DFT results

| Crystal | Space group | Case | Functional | Remark | Result | experiment |
|---|---|---|---|---|---|---|
| triclinic Au4S4IBr3 | P1 | - | r2SCAN+D3(BJ) | - | maximum zone-centre vibrational frequency of the computational cell 425.1 cm⁻¹; alloy formation enthalpy from the P-1 parent compounds AuSBr and AuSI 0.679 meV atom⁻¹ | - |
| rhombohedral Co2NiCu3Sn6 | R-3 | at 12 GPa | DFT-r2SCAN | - | length of lattice vector a 6.743 Å; lattice parameter c 14.75 Å; D_calc 9.258 g/cm3; ⟨d_NN⟩ 2.485 Å; minimum first-shell coordination distance d_min of Sn 2.514 Å; first-shell Sn bond distance (max.) 2.613 Å | - |
| monoclinic Ba3SrHf2Se8 | C2 | - | DFT-r2SCAN | - | average electronic part of the relative permittivity 4.858; long-wavelength index of refraction (isotropic average) 2.204 | - |
| rhombohedral Zn5S2SeTe2 | R3m | - | DFT-HSE06 | - | theoretical min. direct gap 1.278 eV | - |
| cubic V4SiTe8 | F-43m | - | DFT-HSE06 | - | net spin moment 0.6 μB/atom | - |
| monoclinic NaO2F2 | C2/m | - | AM05 | - | ΔH_f -1.1 eV atom⁻¹ | - |
| Ta2PtTi3 | R-3m | - | DFT-PBEsol | without LO-TO splitting | highest phonon wavenumber at q = 0 (without LO–TO splitting) 421 cm⁻¹ | - |
| orthorhombic Zn2CdHgS3Se | Amm2 | +0.75% biaxial strain in the (100) plane | PET-OMat-S (machine-learned potential) | - | softest optical mode frequency at q = 0 (negative if unstable) 31.84 cm⁻¹ | - |
| trigonal Ba2CaTe3 | P-3m1 | - | mBJ | - | hole effective mass m_h* harmonically averaged over directions 0.510 m₀ | - |
| Ta4CuAu2 | Cmmm | - | DFT-PBEsol | - | D(E) averaged from about 0.2 eV below to about 0.2 eV above E_F 0.759 states/eV per atom; arithmetic mean of the Voigt and Reuss shear moduli 95.68 GPa; Young's modulus E in the Hill approximation 250.3 GPa; VRH Poisson's ratio 0.308; polycrystalline P-wave velocity 4.509 km/s; polycrystalline shear wave velocity 2.374 km/s | - |
| B3 zinc(II) oxide | - | +3% uniaxial strain along [001] | PET-OMat-S (machine-learned potential) | - | κ_l,avg (300 K) 51.61 W/m·K; basal-plane (⊥ c) lattice thermal conductivity at T = 300 K 49.18 W/m·K; lattice thermal conductivity κ_L along c at 300 K 56.47 W/m·K; mean κ_lat of the monoisotopic crystal at T = 300 K 56.56 W/m·K | unstrained ZnO (P63mc): thermal conductivity = 0.6 W/(cm K), thermal conductivity = 54 W/(m K) (single crystal, along c, 300 K); unstrained ZnO (wurtzite, P63mc): thermal conductivity = 60 W/(m K) (in the basal plane) |
| tetragonal NaLi2AgI4 | I-42m | -3% uniaxial strain along [110] | DFT-HSE06 | - | theoretical min. direct gap 4.159 eV | - |
| rhombohedral boron monophosphide | R-3m | - | evGW0@PBEsol | - | theoretical energy gap 1.5 eV | BP (zinc blende, F-43m): band gap = 2.0 eV |
| trigonal Sc2AlN3 | P-3m1 | - | evGW0@PBEsol | - | theoretical min. direct gap 3.201 eV | - |
| monoclinic Ga3AlSb3As | Pm | - | DFT (LDA) | - | alloy formation enthalpy from the Amm2 parent compounds Ga3AlSb4 and Ga3AlAs4 24.59 meV atom⁻¹ | - |
| rhombohedral InGa4PAs4 | R3m | +1.5% biaxial strain in the (0001) plane, other dimensions held | DFT-PBEsol | - | softest optical mode frequency at q = 0 (negative if unstable) 37.94 cm⁻¹ | - |
| tetragonal SrMgZnN2 | I4mm | - | DFT-r2SCAN | - | softest optical mode frequency at q = 0 (negative if unstable) -201.3 cm⁻¹ | - |
| orthorhombic In4Ga2NPSb4 | Pmm2 | - | DFT-r2SCAN | - | ΔH_f -0.1 eV atom⁻¹ | - |
| tetragonal Zr4NiGe | I422 | - | MACE-MPA-0 (machine-learned potential) | - | cell volume per atom 19 Å^3/atom | - |
| rhombohedral AuSiAs | R3m | - | DFT-r2SCAN | - | average electron effective mass 0.18 m₀ | - |
| orthorhombic Sr2Bi2O7 | Imma | - | rVV10 | - | theoretical energy gap 0.5 eV | - |
| monoclinic Cd3Al3Bi3SeS2 | Cm | - | DFT (LDA) | - | ΔH_f -0.4 eV atom⁻¹ | - |
| tetragonal Cu2Bi2O2SSe | P4mm | +2.4% uniaxial strain along [001], other dimensions held | r2SCAN+D3(BJ) | - | elastic strain energy 3.250 meV atom⁻¹; uniaxial stress σ (positive in tension) 2.595 GPa | - |
| YBiV2O8 | I-4m2 | - | DD-r2SCANH+SOC | - | theoretical min. direct gap 4.742 eV | Bi0.5Y0.5VO4 (alloy, I41/amd): band gap = 2.7 eV (diffuse reflectance onset) |